Computed values

[PBE+U] CdCr₃Ni₈O₁₆ [P4̄m2, tetragonal]: V/N = 10.8 A^3/atom
[r²SCAN+D3(BJ)] InTe [Fm-3m], at 1 GPa: V/N = 28.9 A^3/atom [expt.: InTe (Fm-3m) at ambient pressure: volume = 29.22 Å³/atom (diffraction)]
[DFT-PBE] AsBiNi₂ [P6̄m2, hexagonal], -0.75% equibiaxial strain in (0001): near-Fermi-level density of states (DOS, window half-width ≈ 0.2 eV) = 0.597 states/eV per atom, Fermi-surface average of vF = 5.589 10⁵ m/s
[DFT-PBE] CsO₆W₂ [Fd3̄m, cubic], +2% equibiaxial strain in (001): ρ_calc = 6.783 g/cm^3, average nearest-neighbour interatomic distance = 2.101 Å, shortest Cs–X distance (X in the first shell) = 3.254 Å, d_max from Cs to its first coordination shell = 3.386 Å, (001) out-of-plane strain = -1.444 %
[DFT (r2SCAN)] CSi [P6₃/mmc, hexagonal], at a pressure of 10 GPa: near-Fermi-level density of states (DOS, window half-width ≈ 0.2 eV) = 0.062 states/eV per atom, enthalpy relative to the zinc-blende phase = 738.9 meV/atom
[GLLB-SC] Ge₂HfO₈Ti [Pm, monoclinic] (remark: doubtful): me* = 6.59 m₀
[PBEsol+U] ordered EuS₀.₅Te₀.₅ [P4/mmm, tetragonal]: largest atomic spin magnetic moment = 6.739 Bohr magnetons
[DFT-PBE] ordered AlAs₀.₇₅Sb₀.₂₅ [Pmm2, orthorhombic], -1.6% equibiaxial strain in (100): d_max from Sb to its first coordination shell = 2.634 Å, (100) out-of-plane strain = 1.002 %
[DFT-PBE] 4H-SZn, +1.5% equibiaxial strain in (0001): V/N = 20.6 A^3/atom [expt.: unstrained SZn (4-layer polytype, P63mc): volume = 19.81 Å³/atom (diffraction)]
[DFT-PBE] zinc-blende AlAs [F-43m]: εs = 11.6 [expt.: static permittivity = 10.06 (300 K)]
[DFT-PBEsol] NaLi3H4 [Pmmm]: hole effective mass (harmonic mean over directions) = 0.614 m₀, G_Hill = 34.93 GPa, Young's modulus (Voigt–Reuss–Hill average) = 77.83 GPa, polycrystalline Poisson's ratio ν (Hill average) = 0.114, vL (polycrystal) = 8.763 km s⁻¹
[DFT-PBEsol] Co₃FeMnPt₃ [R3̄m, rhombohedral]: ρ_calc = 14.21 g/cm^3, average nearest-neighbour interatomic distance = 2.610 Å, lattice parameter along the a axis = 5.270 Å, c = 12.72 Å, mean bond length between the Pt site and its 12 nearest neighbours = 2.623 Å
[SevenNet-l3i5 (machine-learned potential)] TaTe2 [P63/mmc] (remark: doubtful: it includes the strain energy of another functional's geometry): ΔEf = -0.31 eV atom⁻¹
[HSE06@PBE] O₆Si₂Sn [C222, orthorhombic]: calculated Eg (direct) = 4.989 eV
[DFT-PBE] Si₄TaTi₃ [Pmmm, orthorhombic]: V/N = 15.1 A^3/atom
[DFT-PBEsol] GeSi₅ [Pm, monoclinic], shear strain of +1.2% between the [010] and [001] directions: hole effective mass (harmonic mean over directions) = 0.201 m₀, elastic strain energy = 0.520 meV/atom, shear stress component = 0.652 GPa
[DFT-PBEsol] Al₂RhTi [I4/mmm, tetragonal] (remark: doubtful: it includes the strain energy of another functional's geometry): ΔEf = -0.58 eV atom⁻¹
[DFT-PBE] As₃GaIn₂ [I4̄m2, tetragonal], -2.4% (001) biaxial strain, out-of-plane dimension fixed: average nearest-neighbour interatomic distance = 2.553 Å, shortest In–X distance (X in the first shell) = 2.613 Å, d_max from In to its first coordination shell = 2.619 Å
[GFN1-xTB (tight binding)] C₄Si₃Ta [Cm, monoclinic]: V/N = 11.3 A^3/atom
[MACE-MPA-0 (machine-learned potential)] Mn₂Sb₂Sc [P3̄m1, trigonal], +1.2% equibiaxial strain in (0001): elastic strain energy = 1.233 meV/atom, half-trace of the in-plane stress tensor (compression negative) = 0.649 GPa
[DFT-PBEsol] Li₂NbO₆Ta [R3, rhombohedral], at a pressure of 4 GPa (remark: doubtful): me* = 1.38 m₀
[DFT-PBEsol] BrCu, freestanding sheet (remark: without LO-TO splitting): highest optical phonon frequency at Γ = 185 cm⁻¹
[LAK] Hf3WTi2N6 [C2/m], on the lattice of Hf3ZrTi2N6: near-Fermi-level density of states (DOS, window half-width ≈ 0.4 eV) = 0.426 states/eV per atom
[DFT-PBEsol] CuInO₆Ta₂ [R32, rhombohedral], with the lattice vectors of LiCuTa₂O₆: average nearest-neighbour interatomic distance = 1.985 Å, mean bond length between the In site and its 3 nearest neighbours = 2.453 Å